Calculated properties

| Compound | Space group | Case | Method | Remark | Highest zone-center phonon frequency [cm-1] | expt. |
|---|---|---|---|---|---|---|
| L10 AuCu | P4/mmm, tetragonal | uniaxial strain ∥ [100]: +2% | PBEsol | without LO-TO splitting | 203 | - |
| Ag2Ca3Ge | P4/mmm, tetragonal | - | MACE-MPA-0 (machine-learned potential) | without LO-TO splitting | 164 | - |
| AlInPSb | R3m, rhombohedral | ε_biax = -2.4% in the (0001) plane | PBEsol | without LO-TO splitting | 366 | - |
| CN2Ta2Ti | P-3m1, trigonal | - | HSEsol | without LO-TO splitting | 715 | - |
| TaNb3C2N2 | P3m1 | - | PBEsol | without LO-TO splitting | 692 | - |
| CoRh2Zn | Cmmm, orthorhombic | lattice parameters set to IrRh2Zn values | r2SCAN | doubtful; without LO-TO splitting | 236 | - |
| Mg2S3TeZn2 | P3m1, trigonal | - | r2SCAN | without LO-TO splitting | 402 | - |
| O5Sc2Si | Cmc21, orthorhombic | - | MACE-MPA-0 (machine-learned potential) | without LO-TO splitting | 994 | - |
| Se2Si | P3221, trigonal | - | r2SCAN | without LO-TO splitting | 437 | Se2Si (bulk chain structure of edge-sharing tetrahedra, Ibam): highest zone-centre phonon = 515 cm⁻¹ (Raman) |
| AgCoTe4 | P2/m, monoclinic | P = 0.5 GPa | LDA | without LO-TO splitting | 245 | - |
| In4N2PAs | Pm | - | PET-OMAD-S (machine-learned potential) | without LO-TO splitting | 484 | - |
| Cu3SbS4 | P-43m | +2.4% uniaxial strain along [111], other dimensions held | PBEsol | without LO-TO splitting | 300 | Cu3SbS4 (I-42m): highest zone-centre phonon = 340 cm⁻¹ (nanostructure, micro-Raman) |